Simulation summary

- ZrHfAlC (P-3m1, trigonal): r²SCAN phonon-limited resistivity at 300 K 18.9 μΩ cm
- ordered Hf0.5Ti1.5P (I4mm, tetragonal): PBEsol phonon-limited resistivity at 300 K 20.6 μΩ cm
- Ca2Pt2Sn (Immm): r²SCAN phonon-limited resistivity at 300 K 23.0 μΩ cm
- Zr2Pd2Ag2InAl (P-4m2): r²SCAN phonon-limited resistivity at 300 K 39.4 μΩ cm
- WRh2Cu (Pmmm, orthorhombic): PBEsol phonon-limited resistivity at 300 K 10.8 μΩ cm
- Ta2W3CN4 (P-6m2, hexagonal): PBEsol phonon-limited resistivity at 300 K 118.3 μΩ cm
- BaCo2GeP (I4mm, tetragonal): r²SCAN phonon-limited resistivity at 300 K 21.4 μΩ cm
- Nb4AlSnC2 (P-6m2): r²SCAN phonon-limited resistivity at 300 K 27.4 μΩ cm
- Sc3HfN4 (Cmmm): PBEsol phonon-limited resistivity at 300 K 9.7 μΩ cm
- CaPtNiGa2 (I-4m2, tetragonal): r²SCAN phonon-limited resistivity at 300 K 20.6 μΩ cm
- MgLuScIn (F-43m, cubic): r²SCAN phonon-limited resistivity at 300 K 23.4 μΩ cm
- NiAgGaAl (F-43m, cubic): r²SCAN phonon-limited resistivity at 300 K 12.0 μΩ cm
- YNiCuZn (R3m, rhombohedral): r²SCAN phonon-limited resistivity at 300 K 14.6 μΩ cm
- RuNiCuAl3 (P4mm, tetragonal): r²SCAN phonon-limited resistivity at 300 K 12.7 μΩ cm
- monoclinic tungsten diphosphide, [100]–[010] shear strain: +3.6%: r²SCAN phonon-limited resistivity at 300 K 51.2 μΩ cm
- Sc3HfSn2C2 (P3m1, trigonal): PBEsol phonon-limited resistivity at 300 K 19.7 μΩ cm
- PdCu (P-6m2, hexagonal): r²SCAN phonon-limited resistivity at 300 K 3.5 μΩ cm; vs experiment: PdCu (Pm-3m): resistivity 5.48 μΩ cm (polycrystal, 295 K, resistometry)
- face-centered cubic palladium, (111)-plane biaxial strain: +1.5%: PBEsol phonon-limited resistivity at 300 K 8.4 μΩ cm; vs experiment: unstrained Pd (fcc, Fm-3m): resistivity 10.2 μΩ cm (298 K)
- Mg4RhNi (P4/mmm, tetragonal): PBEsol phonon-limited resistivity at 300 K 7.4 μΩ cm
- LuZn (Pm-3m, cubic), cell parameters taken from ZrZn: PBEsol phonon-limited resistivity at 300 K 40.8 μΩ cm
- Au3In (I4/mmm, tetragonal): PBEsol phonon-limited resistivity at 300 K 9.9 μΩ cm
- TaNiB4 (Cmmm, orthorhombic): PBEsol phonon-limited resistivity at 300 K 49.0 μΩ cm
- PdNiAgIn2 (P3m1, trigonal), at 4 GPa: PBEsol phonon-limited resistivity at 300 K 9.5 μΩ cm
- W2Mo4C5Si (P3m1, trigonal): r²SCAN phonon-limited resistivity at 300 K 28.6 μΩ cm
- ordered Ge0.5Si0.5NbSb (P-4m2, tetragonal): PBEsol phonon-limited resistivity at 300 K 22.6 μΩ cm
- NbTi2Mo5 (I4/mmm), on the lattice of NbW2Mo5: r²SCAN phonon-limited resistivity at 300 K 11.9 μΩ cm
- ZnAu (R-3m), 2 + 2 superlattice: PBEsol phonon-limited resistivity at 300 K 7.9 μΩ cm; vs experiment: ZnAu (Pm-3m): resistivity 7.9 μΩ cm (298 K)
- TaTiMo2P4 (Pmm2, orthorhombic): PBEsol phonon-limited resistivity at 300 K 22.9 μΩ cm
- MgScCu (Cmcm), on the lattice of MgScPt: r²SCAN phonon-limited resistivity at 300 K 24.0 μΩ cm
- BaAu2Ga (R-3m, rhombohedral): r²SCAN phonon-limited resistivity at 300 K 25.8 μΩ cm
- TiTa2Si2 (P4/mbm, tetragonal): r²SCAN phonon-limited resistivity at 300 K 25.9 μΩ cm
- Mg4LaSi3 (P4/mmm, tetragonal): PBEsol phonon-limited resistivity at 300 K 25.0 μΩ cm